With PBEsol, we obtain for YNiGe in P63/mmc a calculated electronic band gap of 0.0 eV.
Calculations on Ag2HgGeTe4 in I-4 with PBEsol yield a calculated electronic band gap of 0.0 eV.
Calculations on B2PSb in R3m (+1.5% biaxial strain in the (11-20) plane) with HSE06 yield a calculated electronic band gap of 0.8 eV.
Calculations on Ag2CdSnS4 in I-42m (on the lattice of Ag2ZnSnS4) with TM yield a calculated electronic band gap of 0.5 eV.
Calculations on CaScSe2 in P4/mmm with HSE06 yield a calculated electronic band gap of 0.0 eV.
With PBEsol, we obtain for Sr2MgAl in R3m (on the lattice of Sr2MgZn) a calculated electronic band gap of 0.0 eV.
Calculations on 3R-WSe2 in R3m with GFN1-xTB (tight binding) (remark: doubtful: it relaxed to a cell whose proportions differ from the given one's by over 8%) yield a calculated electronic band gap of 1.3 eV. When WSe2 (phase not stated) is measured, the band gap is 1.2 eV (layer-type structure).
With PBEsol0, we obtain for Zr2PbGeS6Se2 in Cm a calculated electronic band gap of 1.6 eV.
With GW (G₀W₀@r2SCAN), we obtain for Li4CuNBrCl in Imm2 (-0.5% biaxial strain in the (010) plane) a calculated electronic band gap of 2.1 eV.
With HSE06+D3(BJ), we obtain for Se in C2/m (at 1 GPa) a calculated electronic band gap of 0.4 eV. Experiment gives Se (gray, helical chains, P3121) at ambient pressure a band gap of 1.84 eV.
Calculations on Ba2Sn3O8 in C2/m (+0.75% biaxial strain in the (001) plane) with HISS yield a calculated electronic band gap of 4.9 eV.
With AM05, we obtain for Rh2NiAl in P4/mmm a calculated electronic band gap of 0.0 eV.
With HSE06, we obtain for Ti2Ga in P-62m a calculated electronic band gap of 0.0 eV.
Calculations on Ni3Sn in I4/mmm (-2% biaxial strain in the (110) plane) with r2SCAN yield a calculated electronic band gap of 0.0 eV. When unstrained Ni3Sn (P63/mmc) is measured, the band gap is 0 eV (a metal, no gap).
With rVV10, we obtain for MgPb2I6 in C2/m a calculated electronic band gap of 2.3 eV.
With DD-r2SCANH, we obtain for Be2CdZn3Te6 in P3m1 a calculated electronic band gap of 2.5 eV.